formula & space group & case & theory & remark & highest-frequency Γ mode without LO–TO splitting [cm⁻¹] & experiment \\
\hline
Br$_{6}$Pb$_{2}$Sn & #166 & - & rVV10 & without LO-TO splitting & 153 & - \\
Zr2Pt2GaP & I-42d & - & PET-OMat-S (machine-learned potential) & without LO-TO splitting & 256 & - \\
3R-copper indium oxide & - & - & r2SCAN meta-GGA & without LO-TO splitting & 669 & highest zone-centre phonon 678 cm⁻¹ (3-layer polytype, powder, Raman) \\
2H-YCuO2 & P63/mmc & at 2.5 GPa & GGA-PBEsol & without LO-TO splitting & 747 & - \\
Hg$_{2}$MgS$_{4}$Sn & #121 & - & r2SCAN meta-GGA & without LO-TO splitting & 326 & - \\
CS2 & R-3c & at 4 GPa & DFT-LDA & without LO-TO splitting & 1594 & CS2 (Cmce) at ambient pressure: highest zone-centre phonon 1530 cm⁻¹ (ATR infrared) \\
C$_{2}$Ge$_{3}$Sn$_{3}$ & #25 & - & PET-OMat-S (machine-learned potential) & without LO-TO splitting & 666 & - \\
In4GaP4As & Imm2 & - & PET-OMat-S (machine-learned potential) & without LO-TO splitting & 327 & - \\
CdSe$_{6}$Zn$_{5}$ & #115 & - & r2SCAN meta-GGA & without LO-TO splitting & 239 & - \\
MgO$_{2}$Sn & #107 & +1% biaxial strain in the (100) plane & rVV10 & without LO-TO splitting & 556 & - \\
niobium arsenide (NbAs) & #109 & -2% biaxial strain in the (110) plane & CHGNet 0.3.0 (machine-learned potential) & without LO-TO splitting & 204 & unstrained NbAs (non-centrosymmetric body-centred tetragonal (NbAs type), I41md): highest zone-centre phonon 268.2 cm⁻¹ (single crystal, 300 K, polarized micro-Raman) \\
TiCo4Cu3 & I4/mmm & on the lattice of TiCo4Al3 & r2SCAN meta-GGA & doubtful; without LO-TO splitting & 265 & - \\
MnOZr$_{3}$ & #221 & - & PET-OMat-S (machine-learned potential) & without LO-TO splitting & 484 & - \\
Mg$_{4}$PdRh & #123 & - & HSE06 hybrid DFT & without LO-TO splitting & 327 & - \\
CaNi & #194 & - & HSE06 hybrid DFT & without LO-TO splitting & 262 & - \\
Cd$_{4}$STe$_{5}$Zn$_{2}$ & #156 & - & r2SCAN meta-GGA & without LO-TO splitting & 278 & - \\
O$_{3}$Sr$_{2}$Zn & #71 & - & rigid-ion Morse (force field) & without LO-TO splitting & 492 & - \\
Mg2Pb3S5 & R-3m & -1% uniaxial strain along [1-100] & MACE-MPA-0 (machine-learned potential) & without LO-TO splitting & 330 & - \\
AuBaGa$_{3}$ & #107 & - & GGA-PBEsol & without LO-TO splitting & 180 & - \\
Ag2CdPbSe2Te2 & Fmm2 & - & PET-OMAD-S (machine-learned potential) & without LO-TO splitting & 167 & - \\
AgLa2C3O9F & P-6m2 & - & r2SCAN meta-GGA & without LO-TO splitting & 1468 & - \\
chalcopyrite copper aluminum diselenide & - & -1% biaxial strain in the (100) plane & GGA-PBEsol & without LO-TO splitting & 361 & - \\
antifluorite lithium telluride & - & -1.5% biaxial strain in the (001) plane, other dimensions held & r2SCAN+D3(BJ) & without LO-TO splitting & 330 & - \\
vacancy-ordered double perovskite rubidium hexabromoplatinate & - & - & r2SCAN meta-GGA & without LO-TO splitting & 231 & - \\
ZrSnO4 & Cmmm & - & r2SCAN meta-GGA & without LO-TO splitting & 765 & - \\
Ba$_{2}$FO$_{3}$Sc & #129 & -2.4% uniaxial strain along [001] & GGA-PBEsol & without LO-TO splitting & 606 & - \\
A7 antimony & - & -1.5% biaxial strain in the (10-10) plane & r2SCAN meta-GGA & without LO-TO splitting & 156 & unstrained Sb (rhombohedral beta-phase (grey arsenic type), R-3m): highest zone-centre phonon 149.2 cm⁻¹ (Raman spectroscopy) \\
tetragonal CuO$_{2}$Sr & - & +0.75% uniaxial strain along [100] & HSE06 hybrid DFT & without LO-TO splitting & 521 & unstrained CuO2Sr (Cmcm): highest zone-centre phonon 580 cm⁻¹ (single crystal, polarized far-infrared reflectivity fit) \\
LuWO4 & P2/c & +0.8% biaxial strain in the (010) plane & MACE-MPA-0 (machine-learned potential) & without LO-TO splitting & 697 & - \\
As$_{3}$Ga$_{2}$In$_{2}$P & #160 & +3% biaxial strain in the (10-10) plane, other dimensions held & r2SCAN meta-GGA & without LO-TO splitting & 305 & - \\
B6O & R-3m & - & GGA-PBEsol & without LO-TO splitting & 1149 & - \\
1T-hafnium diselenide & - & +2.4% shear strain between [1-100] and [11-20] & rev-vdW-DF2 & without LO-TO splitting & 215 & - \\